First-principles data

Ca2AuSb (No. 38)
functional: r2SCAN+rVV10
electronic density of states N(EF) with SO coupling: 0.30 per eV per atom

NaB3O5 (No. 33)
functional: DFT (r2SCAN)
mean net atomic charge of Na from Bader analysis: 0.89 e
mean net atomic charge of B from Bader analysis: 2.43 e
mean net atomic charge of O from Bader analysis: -1.64 e

YTi2 (No. 63)
functional: DFT (r2SCAN)
real permittivity ε′ at 633 nm: 0.43
absorptive part ε2 of the complex permittivity for 633 nm light: 24

Cs2PbMgBr6 (No. 225)
functional: r2SCAN+rVV10
energy separation between the two highest valence bands: 0.20 eV

AgMg3(CO3)4 (No. 5)
functional: DFT (r2SCAN)
energy separation to the next valence band of the same spin: 0.02 eV

Mg2(Se2O5)(SeO3) (P-1)
functional: r2SCAN shifted to the HSE06 gap
refractive index extrapolated to infinite wavelength: 1.86
optical permittivity ε_opt: 3.48
refractive index at 589 nm: 1.90
birefringence Δn at long wavelengths: 0.162
optical anisotropy Δn (589 nm): 0.179
constringence: 35

La3HfBi5 (No. 193)
functional: r2SCAN+rVV10
interband contribution to ε2 at 3 eV: 16
interband contribution to ε2 at 5 eV: 9.8

Ba4RhIr2O10 (No. 36)
functional: DFT (r2SCAN)
hole eff. mass (a direction): 3.6 m₀
hole effective mass along the c axis: 5.2 m₀
hole mass along the b-axis: 22 m₀

YbTi(PO4)2 (C2/m)
functional: r2SCAN+U
transport spin polarization: 100 %

Rh3Ir2Pt3 (No. 71)
functional: DFT (r2SCAN)
Rh 4d PDOS at EF (states/eV/Rh atom): 1.39
Ir 5d PDOS at EF (states/eV/Ir atom): 1.24
Pt 5d PDOS at EF (states/eV/Pt atom): 0.90

MgFeSn2 (No. 63)
functional: DFT (r2SCAN)
slope of ln(magnetic moment) vs. ln(volume): 1.51
bulk modulus under hydrostatic loading: 62.0 GPa

Ba2PCl (No. 166)
functional: r2SCAN+rVV10
principal component of the electric field gradient at the barium site: 5.13 ×10²¹ V/m²
electric field gradient asymmetry η at the barium nucleus: 0.00
unsigned quadrupole coupling constant (QCC) of Ba: 29.3 MHz
highest-frequency Ba NQR line: 14.6 MHz
principal component of the electric field gradient at the phosphorus site: 1.39 ×10²¹ V/m²
electric field gradient asymmetry η at the phosphorus nucleus: 0.00

Rb4HgP2S8 (No. 2)
functional: r2SCAN+rVV10
formation energy per atom: -0.96 eV atom⁻¹

VOF3 (No. 8)
functional: r2SCAN+rVV10
Pugh ratio (K/G): 1.04
longitudinal speed of sound: 3.91 km s⁻¹
S-wave velocity VS: 2.54 km s⁻¹
average acoustic velocity: 2.78 km s⁻¹
Debye temperature θD: 361 K
theoretical minimum κL: 0.95 W/(m·K)

V4WMo4 (No. 139)
functional: DFT (r2SCAN)
nearest-neighbour V–Mo distance: 2.64 Å
nearest-neighbour V–W distance: 2.66 Å

CsK2CrF6 (No. 14)
functional: r2SCAN+U
number of electrons in occupied 5p states per Cs atom: 5.9
band center ε_5p − E_VBM of occupied Cs states: -7.05 eV
number of electrons in occupied 3p states per K atom: 6.0
band center ε_3p − E_VBM of occupied K states: -11.84 eV
number of electrons in occupied 3d states per Cr atom: 3.9
band center ε_3d − E_VBM of occupied Cr states: -1.91 eV

C18H10F8 (No. 2)
functional: r2SCAN+rVV10
volume per atom: 10.1 Å³ per atom
experiment: volume 10.60 Å³/atom (100 K, diffraction)

V13W3 (No. 38)
functional: DFT (r2SCAN)
position of the reflectivity dip: 420 nm
R at the reflectance dip: 51 %

RhSb2 (No. 58)
functional: DFT (r2SCAN)
bulk modulus: 113 GPa

Y4MgCr3O12 (No. 2)
functional: r2SCAN+U shifted to the HSE06 gap
RI at 589 nm (24° from the c axis): 2.06
589 nm refractive index along an indicatrix axis inclined at 10° to a: 2.22
n (λ = 589 nm, E at 23° to b): 2.27

MnGeO4 (Cmmm)
functional: r2SCAN+U
number of electrons in occupied 2p states per O atom: 5.0
band center ε_2p − E_VBM of occupied O states: -3.41 eV

YAgTeS (No. 4)
functional: r2SCAN+rVV10
principal component of the electric field gradient at the silver site: 5.46 ×10²¹ V/m²
electric field gradient asymmetry η at the silver nucleus: 0.40
principal component of the electric field gradient at the yttrium site: 2.20 ×10²¹ V/m²
electric field gradient asymmetry η at the yttrium nucleus: 0.62
principal component of the electric field gradient at the tellurium site: 12.2 ×10²¹ V/m²
electric field gradient asymmetry η at the tellurium nucleus: 0.66

Ti3Rh2Si3 (Cmcm)
functional: DFT (r2SCAN)
mean net atomic charge of Ti from Bader analysis: 1.39 e
mean net atomic charge of Rh from Bader analysis: -1.47 e
mean net atomic charge of Si from Bader analysis: -0.42 e

RbHoO2 (R-3m)
functional: DFT (r2SCAN)
remark: 4f levels left out
hydrostatic pressure coefficient of the energy gap: 9.5 meV/GPa
calculated derivative of the band gap with respect to ln V: -0.86 eV
calculated hydrostatic deformation potential of the lowest direct gap (dE/d ln V): -0.23 eV
bulk modulus under hydrostatic loading: 90.4 GPa